Computed values

NaCu$_{3}$Ni$_{4}$O$_{12}$ (Im-3), (310) surface | r²SCAN | surface energy 1.35 J/m2
Na$_{6}$Be$_{8}$O$_{11}$ (P-1) | r²SCAN | volume 10.3 Å³/atom [measured: volume 10.64 Å³/atom (diffraction)]
In2SnBi2 (C2/m) | r2SCAN+rVV10 | shear modulus 8 GPa | Young's modulus 22 GPa
Ti$_{2}$VC$_{3}$ (P-3m1) | r²SCAN | formation energy -0.84 eV/atom
Mg2SnGeN4 (Pc) | r²SCAN | bulk modulus 146 GPa
YCo$_{2}$Zn$_{10}$ (Fmmm) | r²SCAN | bulk modulus 106 GPa
Co$_{2}$TaGa (Fm-3m), (211) surface | r²SCAN | surface energy 2.89 J/m2
Co$_{2}$V$_{2}$O$_{7}$ (P2$_{1}$/c) | r2SCAN+U | volume 11.7 Å³/atom [measured: volume 11.71 Å³/atom (diffraction)]